When ZnSnP2 (I-42d) at ambient pressure is measured, the thermal conductivity is 4.2 W/(m K) (polycrystal, 300 K, flash thermal diffusivity). We ran r²SCAN on zinc tin diphosphide in P-4m2 (external pressure of 8 GPa) and found that its average lattice thermal conductivity at room temperature is 57.05 W/m-K, its lattice thermal conductivity perpendicular to the c axis at room temperature is 59.37 W/m-K, its κL along the c axis at room temperature is 52.40 W/m-K and its κl,avg (300 K, no isotope scattering) is 69.91 W/m-K.